Simulation summary

DFT (r2SCAN) predicts that antifluorite dipotassium hexabromoosmate (uniaxial strain ∥ [111]: +1%) has a mean atomic volume of 30.9 Å³/atom. As measured, unstrained K2OsBr6 (Fm-3m) has a volume of 30.35 Å³/atom (diffraction).

PET-OMat-S (machine-learned potential) gives MgMnCu4Zn2 [P4/mmm] (+3% biaxial strain in the (100) plane) a mean atomic volume of 14.0 Å³/atom.

vdW-DF-cx gives Ca₃Mg₄Sr [P4/mmm] a bulk modulus K of 24 GPa.

sX-LDA predicts that W2CoNi2Si4 [P3m1] has a D(E) averaged from about 0.2 eV below to about 0.2 eV above E_F of 0.284 states/eV per atom.